Ca3SrNb2O9 (space group P-3m1) | r²SCAN | calculated direct band gap: 3.505 eV
Ga2O3 (space group R-3) | TASK | calculated direct band gap: 4.885 eV [measured: Ga2O3 (β, C2/m): smallest direct gap = 4.9 eV (ARPES)]
Al1 As4 Ga2 In1 (space group Pmm2) | AM05 | calculated direct band gap: 0.456 eV
Al1 Ga3 O8 Ti1 (space group Cm) | optB88-vdW | calculated direct band gap: 2.555 eV
InCl2Br (space group C2/m), +4.5% shear strain between [010] and [001] | HISS | calculated direct band gap: 5.141 eV
α-TeO2 (space group P41212), -2% biaxial strain in the (110) plane | HISS | calculated direct band gap: 4.779 eV [measured: unstrained TeO2 (alpha-TeO2 (paratellurite), P41212): smallest direct gap = 3.79 eV (powder, diffuse reflectance spectroscopy)]
Cd1 Ge2 Mg1 P4 (space group I-4), same cell size and shape as MgCdSi2P4 | GGA-PBEsol | calculated direct band gap: 1.236 eV
wurtzite-derived Mg2PN3, uniaxially strained by +1% along [001], zero transverse strain | HSE | calculated direct band gap: 5.815 eV
ordered KBr0.5Cl0.5 (space group Cmmm) | r²SCAN | calculated direct band gap: 4.921 eV
Al4 As1 P2 Sb1 (space group R3m) | vdW-DF-cx | calculated direct band gap: 0.740 eV
Cd1 Hg1 S1 Se3 Zn2 (space group Cm), -0.75% (001) biaxial strain | GGA-PBEsol | calculated direct band gap: 0.302 eV
Ba1 F6 Pt1 (space group R-3m) | revTPSS | calculated direct band gap: 2.830 eV
BaTiN2 (space group P4/nmm), on the lattice of BaHfN2 | HSE | calculated direct band gap: 2.057 eV
Hg1 Mg2 Se5 Zn2 (space group R3m) | RS-DDH | calculated direct band gap: 1.680 eV
Ga2Se2S (space group Cm), -1.5% biaxial strain in the (100) plane | TASK | calculated direct band gap: 2.106 eV
Ga1 In1 S2 Se1 (space group Cm), +1.5% (001) biaxial strain | HSE | calculated direct band gap: 1.464 eV | total energy per atom referenced to zero strain: 2.224 meV atom⁻¹ | avg. in-plane stress (+ = tension): 0.904 GPa
Hg3 Mg2 Se3 Sn1 Te3 (space group Cm) | TASK | calculated direct band gap: 1.281 eV
As1 Ca1 La1 Te1 (space group R3m) | DD-RSH-CAM+SOC | calculated direct band gap: 1.927 eV
Hf1 Mg1 O5 Si1 (space group Cc), P = 4 GPa | HSE | calculated direct band gap: 6.286 eV
Be1 Se2 Te3 Zn4 (space group Cm) | HSE | calculated direct band gap: 2.107 eV
Li4PbSb2 (space group R-3m) | DD-r2SCANH | calculated direct band gap: 1.657 eV
Cs1 Ir1 S2 (space group P63/mmc) | optB88-vdW | calculated direct band gap: 1.302 eV
Al3 Nb1 O7 (space group Cmcm) | B3LYP | calculated direct band gap: 2.793 eV | arithmetic mean of the Voigt and Reuss shear moduli: 61.53 GPa | Hill Young's modulus EH: 155.9 GPa | ν (Hill average): 0.267 | aggregate compressional wave velocity VP: 7.546 km s⁻¹ | shear sound speed (polycrystalline): 4.255 km s⁻¹
TiPt2S2Se4 (space group Cm), on the lattice of ZrPt2S2Se4 | HSE06+D3(BJ) | calculated direct band gap: 1.221 eV